{"formula": "tetragonal BiOCl", "xc": "SCAN", "remark": "without LO-TO splitting", "highest optical phonon frequency at Γ [cm⁻¹]": 482}
{"formula": "Eu9MgB20O41S2", "sg": "P63/m", "xc": "PBE+D3", "spin moment of europium [μB]": 6.33}
{"formula": "sphalerite ZnSe", "xc": "optB88-vdW", "length of lattice vector a [angstrom]": 5.724, "experiment": "a = 5.671 Å (cubic)"}
{"formula": "sulvanite Cu₃NbSe₄", "xc": "BLYP", "length of lattice vector a [angstrom]": 5.890, "experiment": "a = 5.655 Å (powder XRD)"}
{"formula": "tetragonal Na₂Ti₂Sb₂O", "sg": "#139", "xc": "r²SCANh", "spin moment of titanium [μB]": 0.65}
{"formula": "rock-salt KCl", "sg": "Fm-3m", "xc": "PBE+D3", "remark": "of the electrons alone, at long wavelengths", "n": 1.53, "optical anisotropy Δn": 0.000, "experiment": "refractive index = 1.4904 (sylvite, at 589.33 nm, in air)"}
{"formula": "monoclinic Ti₃O₅(OH)₂", "sg": "#12", "xc": "revTPSS", "computed E_gap [eV]": 3.25, "experiment": "Ti3O5(OH)2 (layered trititanate, C2/m): band gap = 3.65 eV (nanostructure, UV-vis diffuse reflectance)"}
{"formula": "tetragonal V₅Ge₃", "sg": "#140", "xc": "r²SCAN+D3", "volume per atom [Å³/atom]": 13.5, "experiment": "V5Ge3 (P63/mcm): volume = 14.23 Å³/atom (diffraction)"}
{"formula": "VMoO5", "sg": "P4/n", "xc": "PBE+U", "computed E_gap [eV]": 2.03, "experiment": "band gap = 1.6 eV (photoacoustic spectroscopy)"}
{"formula": "orthorhombic Bi₂ZnB₂O₇", "sg": "#32", "xc": "PBEsol", "C33 [GPa]": 173, "C44 [GPa]": 56.0, "C66 [GPa]": 46.0}
{"formula": "CeWO4Cl", "sg": "Pc", "xc": "r²SCAN+rVV10", "computed minimum direct band gap [eV]": 0.73}
{"formula": "monoclinic SnNb₂O₆", "sg": "#15", "xc": "r2SCAN", "ΔH_f [eV atom⁻¹]": -2.59}